Computed values

## Ba3Sb2O (space group No. 63)
r²SCAN+rVV10 results
volume: 33.7 Å^3/atom
observed: Ba3Sb2O (Pbam): volume = 33.35 Å³/atom (293 K, diffraction)

## Fe2IrPt2 (space group No. 71)
DFT (r2SCAN) results
volume: 14.1 Å^3/atom

## La4RhSn2 (space group No. 11)
DFT (r2SCAN) results
volume: 32.3 Å^3/atom

## Ca9Ga10Nb2Si6O42 (space group No. 1)
DFT (r2SCAN) results
volume: 12.2 Å^3/atom

## Pd2S3 (space group Cmcm)
r²SCAN+rVV10 results
volume: 20.0 Å^3/atom

## Na2Pb(BO3)2 (space group No. 148)
DFT (r2SCAN) results
volume: 11.3 Å^3/atom

## Cs3Na2AgF9 (space group No. 164)
DFT (r2SCAN) results
volume: 17.8 Å^3/atom

## Zr2Pt9Cu (space group No. 123)
DFT (r2SCAN) results
volume: 15.7 Å^3/atom

## NaCu6Se4 (space group No. 166)
DFT (r2SCAN) results
volume: 17.7 Å^3/atom

## Fe3Pd6Pt (space group No. 11)
DFT (r2SCAN) results
volume: 14.4 Å^3/atom

## CuCl2·2H2O (space group Pmna)
r²SCAN+U+rVV10 results
volume: 11.8 Å^3/atom
observed: volume = 12.30 Å³/atom (100 K, diffraction)

## Ni2Ir (space group No. 12)
DFT (r2SCAN) results
volume: 12.0 Å^3/atom